First-principles data

| crystal | space group | case | method | computed band-gap energy [eV] | lab value |
|---|---|---|---|---|---|
| monoclinic ordered As₂S₁.₅Se₁.₅ | Cm | sheet, thickness of 2 layers | r²SCAN+rVV10 | 0.98 | bulk As2S1.5Se1.5 (amorphous): optical gap 2.0 eV |
| monoclinic ordered Mg₀.₅Zn₀.₅O | Cm | - | DFT (PBE) | 1.88 | Mg0.5Zn0.5O (alloy, P63mc): band gap 4.5 eV (film) |
| trigonal Al₂AsGaP₂(112̄0) slab | P3m1 | 7.9 Å thick film | PBE0@PBE | 2.59 | - |
| monoclinic MoS₄Ta | Cm | sheet, 1L | rev-vdW-DF2 | 0.00 | - |